DFT results

Within DFT-HSE06, ZrNbV4 in F-43m (+1% uniaxial strain along [111]) is found to have a theoretical band gap of 0.00 eV.

Within DFT-PBEsol, KFrI2 in R-3m is found to have a volume of 50.4 Å³ per atom.

In6P2As3Sb in P-4m2 was studied in AM05, where its theoretical band gap equals 0.00 eV.

HfZrGe2 in R-3m was studied in DFT-PBEsol, where its elastic constant C13 equals 106.3 GPa, its elastic constant C33 equals 152.3 GPa, its elastic constant C44 equals 93.38 GPa, its Drude plasma energy (mean over directions) equals 2.700 eV, its Drude plasma energy (in the basal plane) equals 2.648 eV and its Drude plasma energy (along c) equals 2.800 eV.

Within DFT-r2SCAN, Zn2HgS3 in R3m is found to have a theoretical band gap of 1.11 eV.

Within MS1, Hf2Co in P-3m1 is found to have a density of states within about 0.2 eV of the Fermi level of 0.948 states/eV per atom.

Within DFT-PBEsol, Li6AsBi in P-6m2 (remark: without LO-TO splitting) is found to have a top optical phonon of 458 cm⁻¹.

In experiments on GaN (F-43m), the band gap is 3.3 eV (zincblende, direct). Within DFT-HSE06, zinc-blende GaN in F-43m is found to have a theoretical band gap of 2.99 eV.

Within DFT-HSE06, Sc2SSe2 in C2/m is found to have a theoretical band gap of 1.52 eV.

InBaSb in P3m1 was studied in DFT-r2SCAN (remark: doubtful), where its mean electron mass equals 0.32 electron masses.

Ba3P2O2Se6 in P-3m1 (-1.5% biaxial strain parallel to (0001)) was studied in DFT-HSE06, where its theoretical smallest direct gap equals 1.921 eV.

SnHgNa2SSe3 in Cm was studied in DFT-PBEsol, where its theoretical smallest direct gap equals 0.705 eV.

Mg4P2O in I4/mmm was studied in DFT (LDA), where its theoretical smallest direct gap equals 1.796 eV.

Ge4AsP3Se4 in P1 was studied in r2SCAN+D3(BJ), where its mean distance from P to its 3 nearest neighbours equals 2.342 Å.

MgCdSTe in P3m1 was studied in r2SCAN50, where its theoretical smallest direct gap equals 3.875 eV.

Within r2SCAN-L, B6N2P2SbAs in P1 is found to have a mean electron mass of 0.46 electron masses.

Within DFT-r2SCAN, Cd4SSe2Te in R3m (+1% biaxial strain in the (10-10) plane) is found to have an energy relative to the unstrained cell of 1.295 meV/atom and a mean in-plane stress, positive in tension of 0.701 GPa.

When unstrained Si3N4 (P63/m) is measured, the volume is 10.40 Å³/atom (295 K, diffraction). Within DFT-r2SCAN, beta-Si3N4 (under uniaxial strain of -1.5% in the [11-20] direction) is found to have a volume of 10.3 Å³ per atom.

Ag4Pd2Ca in I4/mmm was studied in SOGGA, where its volume equals 17.7 Å³ per atom.

ordered Hf0.5Ti0.5PdW in Imm2 (+2.25% [010] uniaxial strain, lateral dimensions fixed) was studied in DFT-PBEsol, where its lowest optical phonon at the zone centre (negative if imaginary) equals -35.53 cm⁻¹.

Ni3W in Pm-3n was studied in EAM (force field), where its volume equals 12.4 Å³ per atom.

NiCoRh2 in C2/m was studied in SevenNet-l3i5 (machine-learned potential), where its volume equals 12.9 Å³ per atom.

Within MS-B86bl, Pd3Cu2Ag in P-3m1 is found to have a density of states within about 0.4 eV of the Fermi level of 1.093 states/eV per atom and an energy of mixing from PdCu and PdAg in the Pm-3m structure of 36.52 meV/atom.

Within DFT-PBEsol, Al3Fe2Mn in Cmmm is found to have a net moment of 0.71 μB per atom.